Calculated properties

Crystal & Space group & System & Functional & Remark & Result & expt. \\
\hline
In4GaAsBi4 & Imm2 & - & DFT (PBEsol) & - & lowest Γ-point phonon frequency excluding acoustic modes (imaginary reported as negative) 18.45 cm^-1 & - \\
TiCu$_3$ & No. 139 & fixed TiAl$_3$ cell & hybrid DFT (HSE06) & - & magnetization M 0.25 Bohr magnetons per atom & - \\
MgCd$_2$ZnTe$_4$ & No. 25 & - & HSE12 & - & Debye temperature derived from elastic moduli 185.6 K & - \\
WMoS$_3$Se & No. 156 & uniaxial [0001] strain of +3.6%, laterally clamped & r2SCAN+D3(BJ) & - & lowest Γ-point phonon frequency excluding acoustic modes (imaginary reported as negative) 21.70 cm^-1 & - \\
ScAuCu & No. 123 & - & PET-MAD-S 1.6 (machine-learned potential) & - & largest normal-mode wavenumber at the simulation cell's Brillouin-zone center 264.6 cm^-1 & - \\
Sc$_3$Ru$_2$Tl & No. 123 & - & hybrid DFT (HSE06) & - & enthalpy of formation -0.69 eV atom⁻¹ & - \\
hexagonal MnCoGe & P63/mmc & - & HISS & - & lowest Γ-point phonon frequency excluding acoustic modes (imaginary reported as negative) 66.58 cm^-1 & - \\
MgCd$_3$Se$_3$Te & No. 156 & - & DFT (PBEsol) & - & enthalpy of formation -0.67 eV atom⁻¹ & - \\
Lu2PbI2 & R-3m & -1.5% biaxial strain in the (0001) plane & r2SCAN+D3(BJ) & - & lowest Γ-point phonon frequency excluding acoustic modes (imaginary reported as negative) 56.37 cm^-1 & - \\
YPt$_2$Ge$_2$ & No. 139 & - & DFT (r2SCAN) & - & enthalpy of formation -0.87 eV atom⁻¹ & - \\
MgHfIrAl & No. 216 & - & rSCAN & - & enthalpy of formation -0.70 eV atom⁻¹ & - \\
TiMoC & Pmn21 & - & BEEF-vdW & - & volume per atom 12.6 Å3/atom & - \\
antiperovskite Sr$_3$NSb & No. 221 & - & DFT (r2SCAN) & - & cell length a 5.195 angstrom; crystallographic density D$_x$ 4.722 g/cm^3; average nearest-neighbor distance 2.812 angstrom; minimum first-shell coordination distance d$_{min}$ of Sb 3.673 angstrom; longest center-to-vertex distance in the Sb coordination polyhedron 3.673 angstrom & a = 5.173 Å (Guinier powder XRD) \\
Ni3Sn-type Ni$_3$In & - & - & WC & - & density of states N(E) averaged over approximately E$_F$ ± 0.2 eV 1.145 states/eV per atom; spin polarization near E$_F$ -35.42 %; highest spin magnetic moment among all atomic sites 0.166 μ_B & - \\
BaSeSO$_6$ & No. 146 & +1.6% isotropic strain within the (0001) plane & PET-OMAD-S+D3(BJ) (machine-learned potential) & - & total energy per atom referenced to zero strain 2.226 meV atom⁻¹; direction-averaged in-plane stress σ$_{ip}$ (positive for tension) 0.980 GPa & - \\
Mo$_2$B & No. 162 & - & DFT (PBEsol) & - & Debye temperature derived from elastic moduli 559.6 K & Mo2B (I4/mcm): Debye temperature = 478 K (calorimetric, low-temperature specific heat) \\
Ba$_2$IrZnN & No. 123 & uniaxially strained by -2% along [110] & DFT (r2SCAN) & - & density of states N(E) averaged over approximately E$_F$ ± 0.2 eV 0.435 states/eV per atom; total energy per atom referenced to zero strain 1.157 meV atom⁻¹; σ$_{uniaxial}$ (tensile > 0) -0.725 GPa & - \\
GaAlB$_2$N$_4$ & No. 38 & (001) plane strained biaxially by +1.6%, remaining dimensions unchanged & DFT (r2SCAN) & - & average nearest-neighbor distance 1.714 angstrom; minimum first-shell coordination distance d$_{min}$ of Al 1.860 angstrom; longest center-to-vertex distance in the Al coordination polyhedron 1.863 angstrom & - \\
InAl$_4$P$_4$As & No. 160 & uniaxially strained by -1% along [1$\bar{1}$00] & DFT (r2SCAN) & without LO-TO splitting & highest phonon wavenumber at q = 0 (without LO–TO splitting) 473 cm^-1 & - \\
SrPt5 & P6/mmm & +2.4% biaxial strain in the (10-10) plane, other dimensions held & DFT (r2SCAN) & - & average nearest-neighbor distance 2.803 angstrom; minimum first-shell coordination distance d$_{min}$ of Sr 3.150 angstrom; longest center-to-vertex distance in the Sr coordination polyhedron 3.573 angstrom & - \\
Ti$_2$AlO & No. 194 & - & PBEsol+DMFT & - & highest long-lived on-site d-electron moment in the paramagnetic (PM) phase 0.161 μ_B; maximum instantaneous local moment of a d shell 1.604 μ_B; effective mass enhancement 1.249 & - \\
NbAg$_2$Au$_2$ & No. 8 & - & PET-OMat-S (machine-learned potential) & - & G$_H$ 31.04 GPa; Hill-averaged Young's modulus 86.19 GPa; largest normal-mode wavenumber at the simulation cell's Brillouin-zone center 169.8 cm^-1; excess enthalpy over a mechanical mixture of I4/m NbAu$_4$ and I4/m NbAg$_4$ -45.37 meV atom⁻¹; polycrystalline Poisson's ratio ν (Hill average) 0.389; isotropic aggregate V$_P$ 3.602 km/s & - \\
FrRb$_2$Ag$_3$Bi$_2$ & No. 166 & - & DFT (LDA) & - & calculated energy band gap 0.84 eV & - \\
Ga$_5$PAs$_3$Sb & No. 160 & - & r2SCAN0 & - & calculated minimum direct energy gap 1.356 eV & - \\
BaNiRhP$_2$ & No. 119 & - & AM05 & without LO-TO splitting & highest phonon wavenumber at q = 0 (without LO–TO splitting) 376 cm^-1 & - \\
Pt$_3$Pd & No. 139 & +3% isotropic strain within the (001) plane & DFT (PBEsol) & doubtful & total energy per atom referenced to zero strain 14.41 meV atom⁻¹ & - \\
MgSnBr$_6$ & No. 148 & +3% isotropic strain within the (0001) plane & DFT (PBEsol) & without LO-TO splitting & highest phonon wavenumber at q = 0 (without LO–TO splitting) 223 cm^-1 & - \\
Hf$_{10}$PbSi & No. 12 & - & BEEF-vdW & doubtful: it includes the strain energy of another functional's geometry & enthalpy of formation -0.05 eV atom⁻¹ & - \\
CaMg$_2$Al$_6$C$_6$ & No. 162 & - & r2SCAN+D4 & - & enthalpy of formation -0.28 eV atom⁻¹ & - \\
L12 PdCu$_3$ & - & - & DFT (r2SCAN) & doubtful & mean Fermi speed 6.754 10⁵ m/s & - \\
Cd$_3$Sn$_3$S$_2$Se$_4$ & No. 164 & fixed Pb$_3$Sn$_3$S$_2$Se$_4$ cell & optB88-vdW & - & calculated energy band gap 0.00 eV & - \\
BeTe & No. 136 & uniaxial [110] strain of +2%, laterally clamped & DFT (PBEsol) & - & total energy per atom referenced to zero strain 2.308 meV atom⁻¹; σ$_{uniaxial}$ (tensile > 0) 1.595 GPa & - \\